hexagonal FeSe (P63/mmc): theory against experiment

Lattice constant a
- calculated, PBE: 3.827 Å
- experiment: 3.64 Å (NiAs type)
- experiment: 3.637 Å (NiAs type)

Volume
- calculated, CHGNet 0.3.0 (machine-learned potential): 15.99 Å³/atom
- calculated, r2SCAN+rVV10: 17.42 Å³/atom
- calculated, PBE: 16 Å³/atom
- calculated, PBE+D2: 15.28 Å³/atom
- calculated, SevenNet-0 (machine-learned potential): 15.81 Å³/atom
- calculated, PBEsol: 14.76 Å³/atom
- calculated, PET-OMat-S (machine-learned potential): 16.7 Å³/atom
- calculated, MACE-MPA-0 (machine-learned potential): 16.03 Å³/atom
- calculated, r²SCAN: 17.68 Å³/atom
- experiment: 17.02 Å³/atom (diffraction)
- experiment: 17.06 Å³/atom (diffraction)

Lattice constant c
- calculated, PBE: 5.025 Å
- experiment: 5.97 Å (NiAs type)
- experiment: 5.88 Å (NiAs type)
- experiment: 5.87 Å (NiAs type)
- experiment: 5.958 Å (NiAs type)